First-principles data

Crystal; Space group; System; observed; Functional; Remark; Result
berndtite (stannic sulfide); P-3m1; uniaxial strain ∥ [11-20]: +0.8%; "unstrained SnS2 (CdI2 (brucite) type, one-layer hexagonal, P-3m1): a = 3.638, c = 5.88 Å (single crystal, 300 K, single-crystal X-ray diffraction); unstrained SnS2 (hexagonal, P-3m1): density = 4.5 g/cm³"; r²SCAN+D3(BJ); -; "lattice constant a 3.660 Å; lattice constant c 5.931 Å; density 4.390 g/cm³; mean distance to the nearest neighbour 2.564 Å; shortest distance from S to its first shell of neighbours 2.564 Å; longest distance from S to its first shell of neighbours 2.576 Å"
monoclinic RuPSe; P21/c; (001) in-plane biaxial strain of +1.5%; -; DFT-r2SCAN; -; lowest optical phonon at the zone centre (negative if imaginary) 135.7 cm⁻¹
orthorhombic SrRhNi intermetallic; Imma; -; -; DFT (LDA); doubtful: it includes the strain energy of another functional's geometry; energy of formation -0.16 eV per atom
monoclinic tungstic oxide; P21/c; uniaxially strained by -3% along [100], zero transverse strain; -; PET-OMat-S (machine-learned potential); without LO-TO splitting; top optical phonon 1007 cm⁻¹
rhombohedral SbAlO3; R3m; -; -; SCAN0; -; calculated band gap 5.25 eV
trigonal Al4InBSb6; P3m1; -; -; SevenNet-0 (machine-learned potential); -; lowest optical phonon at the zone centre (negative if imaginary) 18.12 cm⁻¹
tetragonal Bi3S3O2; I4/mmm; (001) in-plane biaxial strain of +1.6%; -; rVV10; -; "energy relative to the unstrained cell 5.809 meV/atom; mean in-plane stress, positive in tension 2.640 GPa"
cubic CdY3C (cadmium yttrium carbide); Pm-3m; -; -; DFT-r2SCAN; -; volume 24.0 Å³ per atom